Simulation summary

Crystal  Symmetry  Case  Method  Remark  Result  measured
B₂SbP  P4̄m2, No. 115  -  PBEsol  doubtful: it includes the strain energy of another functional's geometry  mixing energy relative to BP and BSb in the F4̄3m structure 131.8 meV atom⁻¹  -
ZrSSe  -  nanosheet  PBE  -  calculated band gap Eg 0.63 eV  -
TiSSe  P3m1, No. 156  nanosheet, 4 layers thick  PBE+D3(BJ)  doubtful  work function Φ 5.52 eV  -
CdBrI  -  S(Br) defect in a sheet, -0.8% in-plane biaxial strain, 1 in 12 substituted  PBEsol  doubtful  work function Φ 6.49 eV  -
Li2MgMn3O8  R-3m  neutral Li vacancy, 28-atom cell  PBE  -  total magnetic moment per cell 17 μB; largest atomic spin magnetic moment 2.430 μB  -
carbon  Fmmm, No. 69  nanosheet, 3 layers thick  r2SCAN+rVV10  -  work function Φ 4.31 eV  C (graphene monolayer, P63/mmc): work function = 4.65 eV (monolayer, ultraviolet photoemission spectroscopy)
α-tin monoxide  P4/nmm, No. 129  nanosheet, 2 layers thick  rVV10  -  IP 4.72 eV  SnO (P4/nmm): ionisation energy = 4.65 eV (film, p-type, measured in air, photoelectron spectroscopy in air)
ScIn2Al3N6  P31m  (10-10) surface, 4.9 Å film  PBEsol  -  electron affinity (EA) 4.13 eV  -